{"formula": "Mo2SSe3", "case": "two-dimensional crystal, uniaxial strain of +1% parallel to the shortest primitive vector", "xc": "SevenNet-0 (machine-learned potential)", "remark": "without LO-TO splitting", "maximum zone-center phonon frequency (no LO-TO splitting) [cm⁻¹]": 384}
{"formula": "BiGaO3", "sg": "P63/mmc", "xc": "SevenNet-0 (machine-learned potential)", "remark": "without LO-TO splitting", "maximum zone-center phonon frequency (no LO-TO splitting) [cm⁻¹]": 621}
{"formula": "sulvanite copper niobium sulfide", "sg": "P-43m", "case": "lattice parameters set to Cu3VS4 values", "xc": "PBE", "remark": "without LO-TO splitting", "maximum zone-center phonon frequency (no LO-TO splitting) [cm⁻¹]": 423, "measured": "unstrained Cu3NbS4 (P-43m): highest zone-centre phonon 440 cm⁻¹ (infrared reflectivity)"}
{"formula": "InTe (indium(II) telluride)", "sg": "C2/m", "case": "-1.5% biaxial strain parallel to (001)", "xc": "PBE+D3(BJ)", "remark": "without LO-TO splitting", "maximum zone-center phonon frequency (no LO-TO splitting) [cm⁻¹]": 188}
{"formula": "NbAs (niobium monoarsenide)", "sg": "I4_1md", "case": "lattice parameters set to NbP values", "xc": "LDA", "remark": "without LO-TO splitting", "maximum zone-center phonon frequency (no LO-TO splitting) [cm⁻¹]": 325, "measured": "unstrained NbAs (body-centred tetragonal, non-centrosymmetric (C4v), I41md): highest zone-centre phonon 275 cm⁻¹ (single crystal, 300 K, Raman spectroscopy)"}
{"formula": "IrIn6Sn2O8", "sg": "Fm-3m", "xc": "SevenNet-0 (machine-learned potential)", "remark": "without LO-TO splitting", "maximum zone-center phonon frequency (no LO-TO splitting) [cm⁻¹]": 520}
{"formula": "TaWGe2Si2", "sg": "Amm2", "xc": "PET-OMat-S (machine-learned potential)", "remark": "without LO-TO splitting", "maximum zone-center phonon frequency (no LO-TO splitting) [cm⁻¹]": 326}
{"formula": "YNbO4", "sg": "Pmc21", "xc": "MACE-MPA-0 (machine-learned potential)", "remark": "without LO-TO splitting", "maximum zone-center phonon frequency (no LO-TO splitting) [cm⁻¹]": 720, "measured": "YNbO4 (M fergusonite (monoclinic), C2/c): highest zone-centre phonon 815 cm⁻¹ (powder, Raman-active modes only, Raman spectroscopy)"}
{"formula": "WTi3O8", "sg": "P2/m", "xc": "PET-MAD-S 1.6 (machine-learned potential)", "remark": "without LO-TO splitting", "maximum zone-center phonon frequency (no LO-TO splitting) [cm⁻¹]": 731}
{"formula": "La2O2Se (lanthanum oxyselenide)", "sg": "P-3m1", "xc": "PBE", "remark": "without LO-TO splitting", "maximum zone-center phonon frequency (no LO-TO splitting) [cm⁻¹]": 374}
{"formula": "Co3Cu", "sg": "C2/m", "xc": "EAM (force field)", "remark": "without LO-TO splitting", "maximum zone-center phonon frequency (no LO-TO splitting) [cm⁻¹]": 309}
{"formula": "SnSiGe2", "sg": "P3m1", "case": "+2% biaxial strain parallel to (0001)", "xc": "PBE", "remark": "without LO-TO splitting", "maximum zone-center phonon frequency (no LO-TO splitting) [cm⁻¹]": 336}
{"formula": "Ge2SnSe2Te", "sg": "Imm2", "xc": "PET-MAD-S 1.6 (machine-learned potential)", "remark": "without LO-TO splitting", "maximum zone-center phonon frequency (no LO-TO splitting) [cm⁻¹]": 180}
{"formula": "KAgI2 (potassium diiodoargentate(I))", "sg": "P-3m1", "xc": "PET-MAD-S 1.6 (machine-learned potential)", "remark": "without LO-TO splitting", "maximum zone-center phonon frequency (no LO-TO splitting) [cm⁻¹]": 136}
{"formula": "B1 aluminium nitride", "xc": "LDA", "remark": "without LO-TO splitting", "maximum zone-center phonon frequency (no LO-TO splitting) [cm⁻¹]": 478, "measured": "AlN (F-43m): highest zone-centre phonon 646 cm⁻¹ (film, infrared spectroscopic ellipsometry)"}
{"formula": "Sc2GaN3", "sg": "P-3m1", "case": "-2.4% axial strain along [11-20] at fixed cross-section", "xc": "PET-MAD-S 1.6 (machine-learned potential)", "remark": "without LO-TO splitting", "maximum zone-center phonon frequency (no LO-TO splitting) [cm⁻¹]": 718}
{"formula": "MgAl2TiO6", "sg": "R-3", "xc": "revPBE", "remark": "without LO-TO splitting", "maximum zone-center phonon frequency (no LO-TO splitting) [cm⁻¹]": 730}
{"formula": "δ′-niobium(III) nitride", "case": "uniaxial [0001] strain of +2.4%", "xc": "r2SCAN", "remark": "without LO-TO splitting", "maximum zone-center phonon frequency (no LO-TO splitting) [cm⁻¹]": 640}
{"formula": "rock-salt SnTe", "sg": "Fm-3m", "case": "+2.25% biaxial strain in the (0001) plane", "xc": "PBEsol", "remark": "without LO-TO splitting", "maximum zone-center phonon frequency (no LO-TO splitting) [cm⁻¹]": 39, "measured": "unstrained SnTe (rock salt, Fm-3m): zone-centre TO phonon 3.2 meV (4 K)"}
{"formula": "IrNiCuAl3", "sg": "Cmcm", "xc": "SevenNet-0 (machine-learned potential)", "remark": "without LO-TO splitting", "maximum zone-center phonon frequency (no LO-TO splitting) [cm⁻¹]": 357}
{"formula": "NiZnGa2", "sg": "P-3m1", "case": "external pressure of 6 GPa", "xc": "PET-MAD-S 1.6 (machine-learned potential)", "remark": "without LO-TO splitting", "maximum zone-center phonon frequency (no LO-TO splitting) [cm⁻¹]": 307}
{"formula": "Ga5AlN6", "sg": "P3m1", "case": "-1.2% biaxial strain parallel to (10-10)", "xc": "PBE", "remark": "without LO-TO splitting", "maximum zone-center phonon frequency (no LO-TO splitting) [cm⁻¹]": 773}
{"formula": "RuFeTe4", "sg": "P2/m", "xc": "LDA", "remark": "without LO-TO splitting", "maximum zone-center phonon frequency (no LO-TO splitting) [cm⁻¹]": 280}
{"formula": "Al3In", "sg": "I4/mmm", "case": "+2% biaxial strain in (001), no Poisson relaxation", "xc": "PET-OMat-S (machine-learned potential)", "remark": "without LO-TO splitting", "maximum zone-center phonon frequency (no LO-TO splitting) [cm⁻¹]": 219}